[PBE] 2H-gold: volume = 18 Å³ per atom [expt.: volume = 17.77 Å³/atom (diffraction)]
[LDA] ScH2Cl (space group #191): volume = 13 Å³ per atom
[rigid-ion Morse (force field)] Ba4TiSn3O12 (space group #229): volume = 14 Å³ per atom
[PBE] NaC (disodium acetylide) (space group #142): volume = 18 Å³ per atom [expt.: volume = 18.12 Å³/atom (diffraction)]
[LDA] Cs2O (dicesium oxide) (space group #166) (remark: doubtful: it relaxed to a cell whose proportions differ from the given one's by over 8%): volume = 30 Å³ per atom [expt.: volume = 33.10 Å³/atom (diffraction)]
[PBEsol] L11 CoPt: volume = 13 Å³ per atom [expt.: CoPt (P4/mmm): volume = 13.34 Å³/atom (diffraction)]
[PBE+D4] ordered Cs0.5Na0.5HO (space group #6): volume = 19 Å³ per atom
[rev-vdW-DF2] alpha-germanium(II) selenide (space group #62): volume = 24 Å³ per atom [expt.: volume = 22.57 Å³/atom (diffraction)]
[PBEsol] AlYO3 (space group #156): volume = 12 Å³ per atom [expt.: AlYO3 (P63/mmc): volume = 12.34 Å³/atom (diffraction)]
[LDA] Bi2OS2 (space group P4/nmm): volume = 21 Å³ per atom
[PET-OMat-S (machine-learned potential)] CsCl-type RuTi: volume = 15 Å³ per atom [expt.: volume = 14.47 Å³/atom (diffraction)]
[MACE-MPA-0 (machine-learned potential)] Li2ZnSi3 (space group #156): volume = 16 Å³ per atom
[MACE-MPA-0 (machine-learned potential)] ZnSiO3 (zinc metasilicate) (space group #12): volume = 10 Å³ per atom [expt.: ZnSiO3 (C2/c): volume = 11.05 Å³/atom (diffraction)]
[PBEsol] FeSb (space group P63/mmc): volume = 17 Å³ per atom
[WC] Li3Ag (space group #194): volume = 16 Å³ per atom
[MACE-MPA-0+D3(BJ) (machine-learned potential)] BiBr (bismuth(I) bromide) (space group #12): volume = 36 Å³ per atom
[PET-OMat-S (machine-learned potential)] ordered Cs0.5Li1.5S (space group #164): volume = 34 Å³ per atom
[PBEsol] HfWN2 (space group #164): volume = 11 Å³ per atom
[rigid-ion Morse (force field)] MgZn5O6 (space group P31m): volume = 12 Å³ per atom
[PBE] Na4MgTe2BrCl (space group #107): volume = 27 Å³ per atom
[r2SCAN+D3(BJ)] InAlAsBi (space group #160): volume = 30 Å³ per atom
[PBE+D3(BJ)] CdBiO2Br (space group P21/m): volume = 20 Å³ per atom
[PBEsol] HfZrZn (space group #107): volume = 19 Å³ per atom
[PBE] BaCa2F6 (space group #12): volume = 16 Å³ per atom